## rhombohedral CdGeN2 (space group R3m)
PBE results
electronic density of states near the Fermi level (within about 0.2 eV): 0.111 states/eV per atom

## tetragonal Sr2MnFeO6 (space group P4/mmm), shear strain of +2.25% between the [110] and [001] directions
WC results
electronic density of states near the Fermi level (within about 0.2 eV): 0.236 states/eV per atom
spin polarization around the Fermi energy: 22.71 %
maximum atom-resolved spin moment: 2.736 Bohr magnetons

## monoclinic Hf2Ta3C5 (space group C2/m), uniaxial [010] strain of -3%
AM05 results
electronic density of states near the Fermi level (within about 0.2 eV): 0.275 states/eV per atom

## tetragonal LaIrIn5 (space group P4/mmm), (001) biaxial strain, ε = -0.8%
PBE results
electronic density of states near the Fermi level (within about 0.2 eV): 0.321 states/eV per atom
E_strain: 1.315 meV atom⁻¹
mean in-plane stress σ_∥ (positive = tensile): -1.071 GPa

## cubic Ag (space group Im-3m)
PBE results
electronic density of states near the Fermi level (within about 0.2 eV): 0.288 states/eV per atom
Fermi velocity averaged over the Fermi surface: 13.72 10⁵ m/s

## hexagonal TaNb2C3 (space group P-6m2), keeping the TaNb2N3 lattice
PBEsol results
electronic density of states near the Fermi level (within about 0.2 eV): 0.711 states/eV per atom

## monoclinic Ta3GeSi5 (space group Cm)
AM05 results
electronic density of states near the Fermi level (within about 0.2 eV): 0.273 states/eV per atom

## orthorhombic MnFe2Pd3 (space group Pmmm)
PBE results
electronic density of states near the Fermi level (within about 0.2 eV): 0.597 states/eV per atom
spin polarization around the Fermi energy: -55.23 %
maximum atom-resolved spin moment: 3.689 Bohr magnetons

## rhombohedral InB4N5 (space group R3m)
r2SCAN+rVV10 results
electronic density of states near the Fermi level (within about 0.2 eV): 0.164 states/eV per atom

## tetragonal ordered Hf0.5Zr0.5N (space group P4/mmm)
RPBE results
electronic density of states near the Fermi level (within about 0.2 eV): 0.328 states/eV per atom
Fermi velocity averaged over the Fermi surface: 9.622 10⁵ m/s

## RuCu3 (space group P4/mmm), +3% shear strain between [110] and [001]
PBE results
electronic density of states near the Fermi level (within about 0.2 eV): 0.800 states/eV per atom
Fermi velocity averaged over the Fermi surface: 4.219 10⁵ m/s

## monoclinic PtPdNi2Si4 (space group Pm), (100) biaxial strain, ε = -1%
PBE results
electronic density of states near the Fermi level (within about 0.2 eV): 0.270 states/eV per atom
E_strain: 2.480 meV atom⁻¹
mean in-plane stress σ_∥ (positive = tensile): -2.788 GPa

## tetragonal LaRhSi3 (space group I4mm), keeping the LaRhGe3 lattice
rSCAN results
electronic density of states near the Fermi level (within about 0.2 eV): 0.345 states/eV per atom

## CaPbZrNbO6 (space group P4mm), at 5 GPa
LDA results
electronic density of states near the Fermi level (within about 0.2 eV): 0.345 states/eV per atom

## tetragonal KLaNb2O6 (space group P4/mmm)
PBEsol results
electronic density of states near the Fermi level (within about 0.2 eV): 0.287 states/eV per atom

## Hf4TiN5 (space group I4/mmm)
revTPSS results
electronic density of states near the Fermi level (within about 0.2 eV): 0.341 states/eV per atom

## InS (space group Fm-3m), on the lattice of InSe
r2SCAN results
electronic density of states near the Fermi level (within about 0.2 eV): 0.525 states/eV per atom
Fermi velocity averaged over the Fermi surface: 7.199 10⁵ m/s
elastic stiffness constant C11: 19.74 GPa
elastic stiffness constant C12: 44.72 GPa
elastic stiffness constant C44: 20.54 GPa

## α-SnO (space group P4/nmm), -1.5% biaxial strain in the (001) plane
LDA results
electronic density of states near the Fermi level (within about 0.2 eV): 0.050 states/eV per atom
E_strain: 4.439 meV atom⁻¹
mean in-plane stress σ_∥ (positive = tensile): -2.801 GPa

## NbWSe3S, sheet
PBEsol results
electronic density of states near the Fermi level (within about 0.2 eV): 0.660 states/eV per atom

## monoclinic HfTiW2Si4 (space group Pm)
LDA results
electronic density of states near the Fermi level (within about 0.2 eV): 0.352 states/eV per atom

## AlB2-type NbB2, uniaxial [0001] strain of -1%
LDA results
electronic density of states near the Fermi level (within about 0.2 eV): 0.329 states/eV per atom
Fermi velocity averaged over the Fermi surface: 8.320 10⁵ m/s

## tetragonal Ca3Hg2 (space group P4/mbm), (110) biaxial strain, ε = +1.5%
PBE results
electronic density of states near the Fermi level (within about 0.2 eV): 0.794 states/eV per atom
E_strain: 2.025 meV atom⁻¹
mean in-plane stress σ_∥ (positive = tensile): 0.666 GPa

## B20 MnSi
PBEsol results
electronic density of states near the Fermi level (within about 0.2 eV): 0.686 states/eV per atom
spin polarization around the Fermi energy: -36.63 %
maximum atom-resolved spin moment: 0.946 Bohr magnetons
experiment: ordered moment = 0.4 μB (cubic B20, for Mn, 0 K)

## TaNb4N5 (space group C2/m), at 10 GPa
optB88-vdW results
electronic density of states near the Fermi level (within about 0.2 eV): 0.400 states/eV per atom

## PdAu2Ag2Sb (space group P-4m2)
PBE results
electronic density of states near the Fermi level (within about 0.2 eV): 0.408 states/eV per atom

## C40 TaSi2 (space group P6222)
optB86b-vdW results
electronic density of states near the Fermi level (within about 0.2 eV): 0.339 states/eV per atom

## La2PdCuSb4 (space group P-4m2), +3% shear strain between [110] and [001]
PBEsol results
electronic density of states near the Fermi level (within about 0.2 eV): 0.438 states/eV per atom
E_strain: 2.056 meV atom⁻¹
shear stress τ: 0.912 GPa

## γ′-Ni3Al
RPBE results
electronic density of states near the Fermi level (within about 0.2 eV): 0.885 states/eV per atom
Fermi velocity averaged over the Fermi surface: 2.369 10⁵ m/s
spin polarization around the Fermi energy: -50.40 %
maximum atom-resolved spin moment: 0.289 Bohr magnetons
experiment: ordered moment = 0.075 μB (cubic Cu3Au type (L1_2), for Ni, magnetisation)

## CdSnSeTe (space group R3m)
r2SCAN results
remark: doubtful
electronic density of states near the Fermi level (within about 0.2 eV): 0.086 states/eV per atom

## hexagonal TiNiTl (space group P-62m)
optB86b-vdW results
electronic density of states near the Fermi level (within about 0.2 eV): 0.677 states/eV per atom
spin polarization around the Fermi energy: 30.02 %
maximum atom-resolved spin moment: 0.282 Bohr magnetons

## orthorhombic Cu3Ag3Sn2 (space group Pmm2)
PBEsol results
electronic density of states near the Fermi level (within about 0.2 eV): 0.268 states/eV per atom

## Al
PBEsol results
electronic density of states near the Fermi level (within about 0.2 eV): 0.403 states/eV per atom
Fermi velocity averaged over the Fermi surface: 14.15 10⁵ m/s
VRH shear modulus G: 31.19 GPa
Young's modulus (Voigt–Reuss–Hill average): 83.16 GPa
Poisson's ratio (Hill): 0.333
longitudinal acoustic velocity (polycrystalline average): 6.709 km s⁻¹
experiment: shear modulus = 25 GPa, Young's modulus = 70.3 GPa (99% purity), Poisson's ratio = 0.34 (bulk), longitudinal speed of sound = 6.26 km/s (from measured elastic properties)